First-principles data

[r2SCAN+rVV10] BaSr2Bi2 (P-3m1), at 300 K: lattice thermal conductivity = 1.5 W/(m K), isotopically pure lattice thermal conductivity = 1.5 W/(m K), lattice thermal conductivity in 100 nm grains = 1.1 W/(m K), lattice thermal diffusivity = 1.6 mm²/s, isochoric heat capacity = 0.93 MJ/(m³ K), heat capacity weighted anharmonic linewidth percent of frequency = 2.2
[r²SCAN] ZnIn2SnP4 (I-42m), calculated at 600 K: lattice thermal conductivity = 16 W/(m K), isotopically pure lattice thermal conductivity = 16 W/(m K), lattice thermal conductivity in 100 nm grains = 6.3 W/(m K), lattice thermal diffusivity = 9.3 mm²/s, isochoric heat capacity = 1.67 MJ/(m³ K), heat capacity weighted anharmonic linewidth percent of frequency = 0.93
[r2SCAN+U] SrNi2(PO4)2 (P-1), calculated at 300 K: lattice thermal conductivity (a) = 2.9 W/(m K), lattice thermal conductivity (b) = 2.0 W/(m K), lattice thermal conductivity (c) = 2.1 W/(m K)
[r²SCAN] Nd2HfS5 (Pnma), calculated at 600 K: lattice thermal conductivity (a) = 1.2 W/(m K), lattice thermal conductivity (b) = 1.9 W/(m K), lattice thermal conductivity (c) = 1.6 W/(m K)
[r2SCAN+rVV10] MnAl2Te4 (I-42m), calculated at 600 K: lattice thermal conductivity = 3.0 W/(m K), isotopically pure lattice thermal conductivity = 3.0 W/(m K), lattice thermal conductivity in 100 nm grains = 2.1 W/(m K), lattice thermal diffusivity = 2.3 mm²/s, isochoric heat capacity = 1.30 MJ/(m³ K), heat capacity weighted anharmonic linewidth percent of frequency = 2.0
[r²SCAN] AgPd2S3 (P-3m1), calculated at 600 K: lattice thermal conductivity (a) = 1.1 W/(m K), lattice thermal conductivity (b) = 1.1 W/(m K), lattice thermal conductivity (c) = 0.41 W/(m K)
[r²SCAN] LuY3O6 (C2), at 600 K: lattice thermal conductivity (a) = 5.1 W/(m K), lattice thermal conductivity (b) = 4.8 W/(m K), lattice thermal conductivity (c) = 4.9 W/(m K)
[r2SCAN+rVV10] AgCrTe2 (R3m), calculated at 300 K: lattice thermal conductivity = 1.3 W/(m K), isotopically pure lattice thermal conductivity = 1.3 W/(m K), lattice thermal conductivity in 100 nm grains = 0.74 W/(m K), lattice thermal diffusivity = 0.86 mm²/s, isochoric heat capacity = 1.54 MJ/(m³ K), heat capacity weighted anharmonic linewidth percent of frequency = 6.3
[r²SCAN] La3GaO6 (Cmc2_1), calculated at 600 K: lattice thermal conductivity (a) = 1.7 W/(m K), lattice thermal conductivity (b) = 1.5 W/(m K), lattice thermal conductivity (c) = 2.3 W/(m K)
[r2SCAN+rVV10] BiTeI (P3m1), at 300 K: lattice thermal conductivity (a) = 3.1 W/(m K), lattice thermal conductivity (b) = 3.1 W/(m K), lattice thermal conductivity (c) = 0.76 W/(m K) [lab value: thermal conductivity 0.86 W/(m K) (in the basal plane, 295 K, less the electrons' part), thermal conductivity 1 W/(m K) (polycrystal, 300 K, less the electrons' part, laser flash with Dulong-Petit heat capacity)]
[r²SCAN] Na2PdS2 (Cmc21), at 300 K: lattice thermal conductivity (a) = 5.4 W/(m K), lattice thermal conductivity (b) = 1.2 W/(m K), lattice thermal conductivity (c) = 1.1 W/(m K)
[r²SCAN] KScS2 (R-3m), at 300 K: lattice thermal conductivity = 6.1 W/(m K), isotopically pure lattice thermal conductivity = 6.2 W/(m K), lattice thermal conductivity in 100 nm grains = 4.7 W/(m K), lattice thermal diffusivity = 3.7 mm²/s, isochoric heat capacity = 1.66 MJ/(m³ K), heat capacity weighted anharmonic linewidth percent of frequency = 1.4
[r²SCAN] Mn2AlCr3Se8 (R-3m), calculated at 300 K: lattice thermal conductivity (a) = 9.8 W/(m K), lattice thermal conductivity (b) = 9.8 W/(m K), lattice thermal conductivity (c) = 9.3 W/(m K)
[r2SCAN+rVV10] m-TaS3, calculated at 600 K (remark: metallic, and in good metals electrons carry most of the heat; the lattice part leaves out scattering by electrons, so may be too high): lattice thermal conductivity (a) = 0.84 W/(m K), lattice thermal conductivity (b) = 7.7 W/(m K), lattice thermal conductivity (c) = 1.5 W/(m K)
[r2SCAN+U] Ca2FeNbO6 (P2_1/c), calculated at 600 K: lattice thermal conductivity (a) = 3.0 W/(m K), lattice thermal conductivity (b) = 2.7 W/(m K), lattice thermal conductivity (c) = 3.0 W/(m K)
[r2SCAN+rVV10] TlNbOBr4 (C2), calculated at 300 K: lattice thermal conductivity (b) = 2.1 W/(m K)
[r²SCAN] CdZnO2 (P-4m2), calculated at 300 K: lattice thermal conductivity (a) = 19 W/(m K), lattice thermal conductivity (b) = 19 W/(m K), lattice thermal conductivity (c) = 12 W/(m K)
[r²SCAN] double perovskite Ca2InNbO6, calculated at 300 K: lattice thermal conductivity (a) = 4.5 W/(m K), lattice thermal conductivity (b) = 4.4 W/(m K), lattice thermal conductivity (c) = 4.9 W/(m K)
[r2SCAN+U] InGeWO6 (P4_2nm), calculated at 600 K: lattice thermal conductivity (a) = 7.1 W/(m K), lattice thermal conductivity (b) = 7.1 W/(m K), lattice thermal conductivity (c) = 6.8 W/(m K)
[r2SCAN+U] CoCr(BO3)2 (R-3), calculated at 300 K: lattice thermal conductivity = 47 W/(m K), isotopically pure lattice thermal conductivity = 47 W/(m K), lattice thermal conductivity in 100 nm grains = 25 W/(m K), lattice thermal diffusivity = 16 mm²/s, isochoric heat capacity = 2.91 MJ/(m³ K), heat capacity weighted anharmonic linewidth percent of frequency = 0.62
[r²SCAN] GaAlO3 (R32), calculated at 600 K: lattice thermal conductivity = 6.8 W/(m K), isotopically pure lattice thermal conductivity = 6.8 W/(m K), lattice thermal conductivity in 100 nm grains = 5.1 W/(m K), lattice thermal diffusivity = 1.7 mm²/s, isochoric heat capacity = 4.11 MJ/(m³ K), heat capacity weighted anharmonic linewidth percent of frequency = 3.0
[r²SCAN] MgGa2O4 (P4122), at 300 K: lattice thermal conductivity = 28 W/(m K), isotopically pure lattice thermal conductivity = 28 W/(m K), lattice thermal conductivity in 100 nm grains = 9.9 W/(m K), lattice thermal diffusivity = 9.4 mm²/s, isochoric heat capacity = 2.99 MJ/(m³ K), heat capacity weighted anharmonic linewidth percent of frequency = 0.96 [lab value: MgGa2O4 (spinel, Fd-3m): thermal conductivity 16.26 W/(m K) (single crystal, 298 K)]
[r²SCAN] CaIr2P2 (P3_221), calculated at 600 K: lattice thermal conductivity = 2.4 W/(m K), isotopically pure lattice thermal conductivity = 2.4 W/(m K), lattice thermal conductivity in 100 nm grains = 1.8 W/(m K), lattice thermal diffusivity = 1.1 mm²/s, isochoric heat capacity = 2.24 MJ/(m³ K), heat capacity weighted anharmonic linewidth percent of frequency = 2.3
[r²SCAN] monoclinic CaGe2O5, calculated at 600 K: lattice thermal conductivity (a) = 3.7 W/(m K), lattice thermal conductivity (b) = 3.5 W/(m K), lattice thermal conductivity (c) = 3.6 W/(m K)
[r²SCAN] Na3BN2 (P2_1/c), calculated at 300 K: lattice thermal conductivity = 2.6 W/(m K), isotopically pure lattice thermal conductivity = 2.6 W/(m K), lattice thermal conductivity in 100 nm grains = 2.2 W/(m K), lattice thermal diffusivity = 1.1 mm²/s, isochoric heat capacity = 2.36 MJ/(m³ K), heat capacity weighted anharmonic linewidth percent of frequency = 3.1
[r2SCAN+rVV10] AuAsS (Pca21), at 300 K: lattice thermal conductivity (a) = 1.9 W/(m K), lattice thermal conductivity (b) = 20 W/(m K), lattice thermal conductivity (c) = 17 W/(m K)
[r2SCAN+rVV10] Ga2Se2S (Imm2), calculated at 300 K: lattice thermal conductivity (a) = 16 W/(m K), lattice thermal conductivity (b) = 7.3 W/(m K), lattice thermal conductivity (c) = 6.5 W/(m K)
[r²SCAN] Y3WO6(BO3) (P6_3), calculated at 600 K: lattice thermal conductivity (a) = 1.5 W/(m K), lattice thermal conductivity (b) = 1.5 W/(m K), lattice thermal conductivity (c) = 2.0 W/(m K)
[r²SCAN] Na2MgCl4 (Pbam), calculated at 300 K: lattice thermal conductivity (a) = 0.99 W/(m K), lattice thermal conductivity (b) = 1.0 W/(m K), lattice thermal conductivity (c) = 2.0 W/(m K)
[r²SCAN] NbNiIn (F-43m), calculated at 600 K: lattice thermal conductivity = 7.4 W/(m K), isotopically pure lattice thermal conductivity = 7.4 W/(m K), lattice thermal conductivity in 100 nm grains = 5.2 W/(m K), lattice thermal diffusivity = 3.2 mm²/s, isochoric heat capacity = 2.31 MJ/(m³ K), heat capacity weighted anharmonic linewidth percent of frequency = 1.7
[r2SCAN+rVV10] MgAl2Te3Se (P1), calculated at 600 K: lattice thermal conductivity (a) = 2.4 W/(m K), lattice thermal conductivity (b) = 2.5 W/(m K), lattice thermal conductivity (c) = 3.0 W/(m K)
[r2SCAN+rVV10] Ag2CuTaTe4 (P-42m), at 600 K: lattice thermal conductivity (a) = 1.1 W/(m K), lattice thermal conductivity (b) = 1.1 W/(m K), lattice thermal conductivity (c) = 1.5 W/(m K)